{"formula": "hexagonal ordered Ba0.5Ca0.5VO3", "sg": "P-6m2, No. 187", "xc": "DFT-LDA", "remark": "doubtful", "electronic density of states near the Fermi level (within about 0.2 eV) [states/eV per atom]": 0.475, "spin polarization near the Fermi level [%]": 73.76}
{"formula": "bcc gold", "xc": "DFT (r2SCAN)", "remark": "doubtful", "electronic density of states near the Fermi level (within about 0.2 eV) [states/eV per atom]": 0.264}
{"formula": "tetragonal PtCu3Al4", "sg": "P4/mmm, No. 123", "case": "biaxial ε∥ = -1.5%, (001) plane", "xc": "DFT (PBE)", "electronic density of states near the Fermi level (within about 0.2 eV) [states/eV per atom]": 0.250}
{"formula": "trigonal WAlN2", "sg": "P3m1, No. 156", "case": "biaxial ε∥ = +1.5%, (0001) plane", "xc": "DFT (PBE)", "electronic density of states near the Fermi level (within about 0.2 eV) [states/eV per atom]": 0.707, "Fermi velocity averaged over the Fermi surface [10⁵ m/s]": 2.321, "E_strain [meV per atom]": 6.292, "mean in-plane stress (negative in compression) [GPa]": 6.151}
{"formula": "trigonal ordered TiS1.5Se0.5", "sg": "P3m1, No. 156", "xc": "r²SCAN+rVV10", "electronic density of states near the Fermi level (within about 0.2 eV) [states/eV per atom]": 0.139}
{"formula": "FeB4", "sg": "Pnnm", "case": "-2.4% biaxial strain in the (100) plane, other dimensions held", "xc": "DFT (PBEsol)", "electronic density of states near the Fermi level (within about 0.2 eV) [states/eV per atom]": 0.319, "E_strain [meV per atom]": 21.40, "mean in-plane stress (negative in compression) [GPa]": -21.09}
{"formula": "orthorhombic Ti3NiPd2Ge3", "sg": "Amm2, No. 38", "xc": "DFT (r2SCAN)", "electronic density of states near the Fermi level (within about 0.2 eV) [states/eV per atom]": 0.498}
{"formula": "orthorhombic ordered W0.5Mo0.5C", "sg": "Pmm2, No. 25", "case": "[010] axis strained uniaxially by +1.6%", "xc": "DFT (r2SCAN)", "electronic density of states near the Fermi level (within about 0.2 eV) [states/eV per atom]": 0.170, "Fermi velocity averaged over the Fermi surface [10⁵ m/s]": 4.948, "E_strain [meV per atom]": 4.693, "uniaxial tensile stress (negative in compression) [GPa]": 8.950}
{"formula": "orthorhombic SbTe2I", "sg": "Pmma, No. 51", "xc": "DFT (PBEsol)", "electronic density of states near the Fermi level (within about 0.2 eV) [states/eV per atom]": 0.324}
{"formula": "Zr4Si3Ge", "sg": "P2/m", "xc": "DFT (PBE)", "electronic density of states near the Fermi level (within about 0.2 eV) [states/eV per atom]": 0.416}
{"formula": "monoclinic Pt3PdGeSi3", "sg": "Pm, No. 6", "case": "biaxial ε∥ = +0.5%, (010) plane", "xc": "DFT (r2SCAN)", "electronic density of states near the Fermi level (within about 0.2 eV) [states/eV per atom]": 0.237, "E_strain [meV per atom]": 0.522, "mean in-plane stress (negative in compression) [GPa]": 1.127}
{"formula": "cubic LiCaPb2", "sg": "F-43m, No. 216", "xc": "TPSS", "electronic density of states near the Fermi level (within about 0.2 eV) [states/eV per atom]": 0.437, "Fermi velocity averaged over the Fermi surface [10⁵ m/s]": 6.171}
{"formula": "hexagonal MoZrN2", "sg": "P-6m2, No. 187", "case": "lattice parameters set to HfZrN2 values", "xc": "DFT (PBEsol)", "electronic density of states near the Fermi level (within about 0.2 eV) [states/eV per atom]": 0.697, "Fermi velocity averaged over the Fermi surface [10⁵ m/s]": 3.202}
{"formula": "orthorhombic Fe2PtPd", "sg": "Cmmm, No. 65", "case": "at 6 GPa", "xc": "DFT (PBEsol)", "electronic density of states near the Fermi level (within about 0.2 eV) [states/eV per atom]": 0.623, "Fermi velocity averaged over the Fermi surface [10⁵ m/s]": 4.472, "spin polarization near the Fermi level [%]": -41.19, "maximum atom-resolved spin moment [μ_B]": 2.797}
{"formula": "rhombohedral ordered Nb0.5Ta0.5", "sg": "R-3m, No. 166", "case": "lattice parameters set to NbMo values", "xc": "DFT (PBEsol)", "electronic density of states near the Fermi level (within about 0.2 eV) [states/eV per atom]": 1.159}
{"formula": "bcc nickel", "xc": "SCAN", "electronic density of states near the Fermi level (within about 0.2 eV) [states/eV per atom]": 1.014, "Fermi velocity averaged over the Fermi surface [10⁵ m/s]": 4.178, "spin polarization near the Fermi level [%]": -68.64, "maximum atom-resolved spin moment [μ_B]": 0.626, "energy relative to fcc [meV per atom]": 126.6, "measured": "Ni (Fm-3m): ordered moment 0.6 μB (for Ni, reduced to saturation at 0 K)"}